DFT results

Within r²SCAN, Cu2 Ga1 Na3 O6 (space group No. 12) is found to have a B0 of 86 GPa. tetragonal zinc orthotitanate was studied in r2SCAN+rVV10, where its B0 equals 184 GPa. Measurements on Zn2TiO4 (alloy, Fd-3m) find a bulk modulus of 162 GPa (synchrotron XRD in a diamond-anvil cell). Na2 O7 Te1 U1 (space group No. 74) was studied in r²SCAN, where its B0 equals 84 GPa. C3 Hf8 N2 (space group No. 12) was studied in r²SCAN, where its B0 equals 183 GPa. Within r²SCAN, MgZr2O5 (space group Cmcm) is found to have a B0 of 154 GPa. Bi1 Ca2 O6 V1 (space group No. 36) was studied in r2SCAN+U, where its B0 equals 69 GPa. Within r²SCAN, F6 Mn1 Pt1 (space group No. 148) is found to have a B0 of 27 GPa. Within r²SCAN, N1 Ni2 Si2 Sr1 (space group No. 139) is found to have a B0 of 135 GPa. YPtBr (space group P-3m1) was studied in r²SCAN, where its B0 equals 19 GPa. Within r²SCAN, ZrRh (space group Cmcm) is found to have a B0 of 168 GPa. bismuth(III) sulfate (space group No. 15) was studied in r²SCAN, where its B0 equals 40 GPa. Cd1 In1 Sb1 Te1 (space group No. 160) was studied in r²SCAN, where its B0 equals 42 GPa.